{"formula": "monoclinic Ag2In2GeSe6", "sg": "Cc", "xc": "r2SCAN0", "a-axis lattice constant [Å]": 12.841, "b [Å]": 7.596, "c-axis lattice parameter [Å]": 12.778, "β [degrees]": 109.28, "expt.": "a = 12.692, b = 7.492, c = 12.644 Å (on the paper's own axes)"}
{"formula": "tetragonal Mo5Si3", "xc": "PBE", "a-axis lattice constant [Å]": 9.681, "c-axis lattice parameter [Å]": 4.920, "expt.": "a = 9.62, c = 4.9 Å (pure, not carbon-stabilised)"}
{"formula": "orthorhombic EuF3", "xc": "vdW-DF-cx", "a-axis lattice constant [Å]": 6.626, "b [Å]": 7.023, "c-axis lattice parameter [Å]": 4.372, "expt.": "a = 6.623, b = 7.018, c = 4.396 Å (293 K, X-ray diffraction, on the paper's own axes)"}
{"formula": "monoclinic MoF5", "sg": "C2/m", "xc": "rVV10", "a-axis lattice constant [Å]": 9.493, "b [Å]": 14.267, "c-axis lattice parameter [Å]": 5.028, "β [degrees]": 98.13, "expt.": "a = 9.472, b = 14.12, c = 5.086 Å (single crystal, 100 K, single-crystal XRD, on the paper's own axes)"}
{"formula": "Be", "sg": "P63/mmc", "xc": "AM05", "a-axis lattice constant [Å]": 2.261, "c-axis lattice parameter [Å]": 3.562, "expt.": "a = 2.285, c = 3.583 Å (hcp)"}
{"formula": "triclinic BaPd(IO3)4", "sg": "P1", "xc": "vdW-DF-cx", "a-axis lattice constant [Å]": 5.697, "b [Å]": 7.262, "c-axis lattice parameter [Å]": 7.933, "angle between the b and c axes [degrees]": 105.66, "β [degrees]": 93.06, "unit-cell parameter γ [degrees]": 113.10}
{"formula": "tetragonal VMoO5", "sg": "P4/n", "xc": "HSE06+D3", "remark": "D3 may have made this false", "a-axis lattice constant [Å]": 6.539, "c-axis lattice parameter [Å]": 4.263, "expt.": "a = 6.608, c = 4.265 Å"}
{"formula": "Na6Si3OS8", "sg": "P21/c", "xc": "B3LYP", "a-axis lattice constant [Å]": 6.917, "b [Å]": 14.534, "c-axis lattice parameter [Å]": 17.823, "β [degrees]": 110.53}
{"formula": "CsSmGeSe4", "sg": "P212121", "xc": "revTPSS", "a-axis lattice constant [Å]": 6.769, "b [Å]": 7.118, "c-axis lattice parameter [Å]": 18.642, "expt.": "a = 6.707, b = 7.067, c = 18.334 Å (298 K, diffraction, on the paper's own axes)"}
{"formula": "EuCdGeS4", "sg": "Ama2", "xc": "PBEsol", "a-axis lattice constant [Å]": 10.039, "b [Å]": 9.923, "c-axis lattice parameter [Å]": 6.397}
{"formula": "D019 YAl3", "sg": "P63/mmc", "xc": "r2SCAN+D4", "a-axis lattice constant [Å]": 6.259, "c-axis lattice parameter [Å]": 4.578, "expt.": "a = 6.299, c = 4.584 Å (hexagonal, low-temperature)"}
{"formula": "monoclinic AlBr3", "sg": "P2_1/c", "xc": "r2SCAN+D4", "a-axis lattice constant [Å]": 7.501, "b [Å]": 6.993, "c-axis lattice parameter [Å]": 10.199, "β [degrees]": 96.90}
{"formula": "pyrite-type NiSe2", "sg": "Pa-3", "xc": "optB88-vdW", "a-axis lattice constant [Å]": 5.960, "expt.": "a = 5.96 Å (pyrite)"}
{"formula": "hexagonal K2ReH9", "sg": "P-62m", "xc": "PBE", "a-axis lattice constant [Å]": 9.614, "c-axis lattice parameter [Å]": 5.611, "expt.": "a = 9.585, c = 5.532 Å (powder, synchrotron X-ray diffraction)"}
{"formula": "CsCl-type LuIr", "xc": "LAK", "a-axis lattice constant [Å]": 3.385, "expt.": "a = 3.33 Å (CsCl type)"}
{"formula": "B2 YRh", "sg": "Pm-3m", "xc": "HSE06", "a-axis lattice constant [Å]": 3.418, "expt.": "a = 3.41 Å (CsCl type, 298 K)"}